DFT results

Fr₂MoOBr₅ (I4mm) by DFT-HSE06 => largest atomic spin magnetic moment 0.480 Bohr magnetons
MnMg₃Se₄ (P4̄2m) by AM05+U+SOC => largest atomic spin magnetic moment 4.539 Bohr magnetons, largest magnitude of the atomic orbital moment μ_L 0.007 Bohr magnetons
CrRu₂Si (R3̄m) by DFT (LDA) => largest atomic spin magnetic moment 1.948 Bohr magnetons
BaCo₂F₆ (P3̄1m), under uniaxial strain of +1.6% in the [112̄0] direction by AM05+U => largest atomic spin magnetic moment 2.802 Bohr magnetons
Eu2FeH6 (Fm-3m), -1% biaxial strain in the (001) plane by DFT-HSE06 => largest atomic spin magnetic moment 6.871 Bohr magnetons, strain-induced change in total energy 0.911 meV atom⁻¹, average in-plane stress (tensile positive) -1.365 GPa
Ni₃Zn₃Si (R3̄m), using the Ni₃Zn₃Ga cell parameters by vdW-DF-C09 => largest atomic spin magnetic moment 0.000 Bohr magnetons
ZnCrF₆ (R3̄) by r2SCAN+rVV10 => largest atomic spin magnetic moment 1.730 Bohr magnetons
VMoO₅ (P4/n) by BEEF-vdW (remark: doubtful: it relaxed to a cell whose proportions differ from the given one's by over 8%) => largest atomic spin magnetic moment 0.909 Bohr magnetons; vs lab value: ordered moment 0.41 μB (for V, 2 K, neutron powder diffraction)